## Bi2SeS2 (space group R3m)
r2SCAN+rVV10 results
mass per unit volume: 6.88 g/cm^3
formation energy with respect to competing phases: 17 meV/atom
cohesive energy per atom: 3.22 eV atom⁻¹

## Zr7Ti2O9 (space group P-62m)
r2SCAN+U results
bulk modulus K: 193 GPa

## TiH2 (space group R-3m)
vdW-DF3-opt2 results
computed energy band gap: 0.00 eV
measured: TiH2 (Fm-3m): band gap 0 eV (metallic, no gap)

## magnesium antimonide (space group I-42d), temperature: 300, bands: hse06, carriers: electrons, doping: 19
phonons at Γ and the response to a field (r2SCAN+rVV10) results
static permittivity entered in the AMSET transport calculation: 12.7
effective polar-mode energy E_po: 32 meV

## Sb2Te2S (space group R-3m)
r2SCAN+D4 results
mass per unit volume: 5.84 g/cm^3
formation energy with respect to competing phases: 3 meV/atom

## dysprosium disulfide (space group P21/c)
r2SCAN+rVV10 results
mass per unit volume: 6.35 g/cm^3
formation energy with respect to competing phases: 2 meV/atom
measured: DyS2 (tetragonal): density 6.48 g/cm³

## Cr12Ni8Tl3Cs5O48 (space group R3)
r2SCAN+U results
remark: the magnetic order is undecided
magnetic moment per atom: 0.00 μ_B/atom

## CdBiBa2O6 (space group R-3), (10-11)-oriented surface
DFT (r2SCAN) results
surface energy per unit area: 0.45 J/m2

## Ni3O4 (space group Cmmm), temperature: 300
Boltzmann equation in r2SCAN+U results
average frequency-normalised phonon broadening at 300 K at the r2SCAN+U level: 1.1 %
off-diagonal share of the phonon thermal conductivity at 300 K in an r2SCAN+U BTE calculation: 1.06 %

## Ga3AsSe3 (space group R3m), temperature: 300
r2SCAN+rVV10 results
largest eigenvalue of κ_lat (r2SCAN, phonon BTE, T = 300 K): 10.66 W/(m·K)
direction-averaged phonon thermal conductivity of the isotopically pure crystal at 300 K from the Boltzmann transport equation with r2SCAN: 10.24 W/(m·K)
four-phonon scattering rate of heat-carrying phonons normalized to their total rate at 300 K (Boltzmann equation, r2SCAN functional): 6.2 %
mean free path above which phonons carry half of the heat at 300 K (Boltzmann transport, r²SCAN): 75.6 nm
lattice thermal conductivity along the a axis at 300 K from the Boltzmann transport equation with r2SCAN: 9.56 W/(m·K)
b-axis κ_l at T = 300 K obtained by solving the BTE with the r²SCAN functional: 9.56 W/(m·K)

## NiBeO2 (space group P3m1), temperature: 300, grain: 20
hybrid DFT (HSE06) results
relative weight of the four-phonon channel in the scattering of phonons that carry heat, from HSE06-based Boltzmann transport at 300 K: 8.8 %
mean free path above which phonons carry half of the heat at 300 K (Boltzmann transport, HSE06): 19.3 nm

## GaScBa2O5 (space group Imma)
DFT (r2SCAN) results
bulk modulus K: 115 GPa